Calculated properties

## Al<sub>3</sub>InZn<sub>2</sub>O<sub>8</sub> in R-3m
DFT (LDA) results
energy of formation: -2.81 eV/atom

## Al<sub>4</sub>Ga<sub>3</sub>InP<sub>8</sub> in R3m
DD-RSH-CAM results
calculated band gap: 1.92 eV

## In<sub>2</sub>Si<sub>2</sub>O<sub>7</sub> in C2/m
DFT-PBEsol results
volume: 12.0 Å³/atom
experiment: volume = 11.89 Å³/atom (300 K, diffraction)

## ZnAgAu<sub>2</sub> in P4/mmm, external pressure of 6 GPa
DFT-HSE06 results
remark: without LO-TO splitting
top optical phonon: 184 cm-1

## Ti3InGa2 in P4/mmm
DFT-PBEsol results
lowest optical phonon at the zone centre (negative if imaginary): 88.91 cm⁻¹
resistivity from phonons at 300 K (in the basal plane): 12.84 μΩ cm
resistivity from phonons at 300 K (along c): 53.69 μΩ cm
electron-phonon coupling constant λ: 0.264
electrons' mean free path at 300 K: 7.043 nm

## Ag<sub>2</sub>Ba<sub>2</sub>S<sub>2</sub>Se in C2/m
N12 results
elastic Debye temperature: 190.7 K

## NaAuF2 in P21/m
DFT-PBEsol results
density of states within about 0.4 eV of the Fermi level: 0.289 states/eV per atom
highest zone-centre vibration of the computed cell: 344.1 cm⁻¹

## AlAgSiS<sub>4</sub> in I-4
r2SCAN+D4 results
static permittivity: 7.3

## kesterite SnZnAg<sub>2</sub>Te<sub>4</sub>
DFT-r2SCAN results
lowest optical phonon at the zone centre (negative if imaginary): 29.19 cm⁻¹

## ScCs<sub>3</sub>F<sub>6</sub> in I4/m
EV93 results
mean electronic relative permittivity: 2.245
long-wavelength refractive index (mean over directions): 1.498
birefringence (extraordinary less ordinary index): 0.012

## In<sub>2</sub>ZnSe<sub>4</sub> in P-42m, biaxial ε<sub>∥</sub> = -1%, (001) plane
PET-OMat-S (machine-learned potential) results
remark: without LO-TO splitting
top optical phonon: 205 cm-1

## GaRh<sub>7</sub> in Fm-3m, fixed Co<sub>7</sub>Ga cell
DFT-r2SCAN results
lowest optical phonon at the zone centre (negative if imaginary): 157.1 cm⁻¹